DFT results

* monoclinic Ca6S5 (space group C2/m): r2SCAN mean atomic volume 25 Å3/atom
* tetragonal BaAlGeF (space group P4/nmm): PBEsol mean atomic volume 21 Å3/atom
* orthorhombic Cs2Ag2SiC3 (space group Pmm2): MACE-MPA-0 (machine-learned potential) mean atomic volume 34 Å3/atom
* orthorhombic LaNi2Si (space group Pmmn): SOGGA mean atomic volume 17 Å3/atom [measured: LaNi2Si (R-3m): volume = 17.63 Å³/atom (293 K, diffraction)]
* HfTi2AlB (space group P4/mmm): HSE06 mean atomic volume 16 Å3/atom
* zinc-blende MgSe (space group F-43m), -0.8% biaxial strain in the (001) plane: PBEsol mean atomic volume 26 Å3/atom
* 1T-niobium ditelluride, uniaxial [11-20] strain of +0.75%: HSE06+D3(BJ) mean atomic volume 24 Å3/atom [measured: unstrained NbTe2 (C2/m): volume = 26.20 Å³/atom (diffraction)]
* monoclinic RbScZnBr4Cl2 (space group C2): PBEsol mean atomic volume 32 Å3/atom
* Hf2Nb2C3N (space group Pmmm): PBEsol mean atomic volume 11 Å3/atom
* rock-salt scandium monoselenide (space group Fm-3m): MACE-MPA-0 (machine-learned potential) mean atomic volume 20 Å3/atom [measured: volume = 20.09 Å³/atom (diffraction)]
* trigonal CaScCu2Ge2 (space group P-3m1): LDA mean atomic volume 17 Å3/atom
* tetragonal CaSe2 (space group I4/mcm): SOGGA11 mean atomic volume 24 Å3/atom
* trigonal ZrHf2S2Se4 (space group P-3m1): optB88-vdW mean atomic volume 25 Å3/atom
* hexagonal yttrium indium oxide (space group P6_3/mmc): MACE-MPA-0 (machine-learned potential) mean atomic volume 15 Å3/atom [measured: YInO3 (P63cm): volume = 13.86 Å³/atom (diffraction)]
* tetragonal NbWRu6Si4 (space group I4/mmm): WC mean atomic volume 13 Å3/atom
* tetragonal Ta2AuZn (space group P4/mmm): HSEsol mean atomic volume 16 Å3/atom